At the PBEsol level, Li4BaP2 (space group R-3m) shows a V/N of 18.6 Å³/atom.
At the RS-DDH level, Al1 In1 N3 Sc1 (space group P3m1) (biaxial ε∥ = -1%, (0001) plane) shows a computed Eg^dir of 3.223 eV.
According to HISS+SOC, WMoRu5Cu (space group Amm2) (on the lattice of WMoRu5Ag) has a computed bandgap of 0.00 eV.
According to r2SCAN, C1 Cd1 N2 (space group R-3m) (biaxial ε∥ = +0.5%, (0001) plane) has a computed Eg^dir of 2.758 eV.
According to r2SCAN, Ag2 Ca1 La1 (space group Fm-3m) has a theoretical density of 6.230 g/cc, a mean NN distance of 3.245 Å, an a-axis length of 7.494 Å and a mean distance between the silver site and the 8 closest atoms of 3.245 Å.
According to GW (G₀W₀@HSE06), chalcopyrite ZnGeAs2 (space group I-42d) has a computed bandgap of 1.35 eV. Experimentally, ZnGeAs2 (I-42d) has a band gap of 1.15 eV (chalcopyrite, 300 K).
According to HSE06, Ce1 Cu1 Ge1 (space group P63/mmc) has a N(E) within ~0.2 eV of EF of 0.132 states/eV per atom, a DOS spin polarization near EF of 46.10 % and a maximum local spin moment of 0.999 μB. Experimentally, it has an ordered moment of 1.11 μB (for Ce, 1.5 K, neutron powder diffraction).
According to r2SCAN, Cu1 Ni3 Rh2 (space group Cmmm) has a min. optical phonon freq. at Γ (imag. as negative) of -80.15 cm^-1.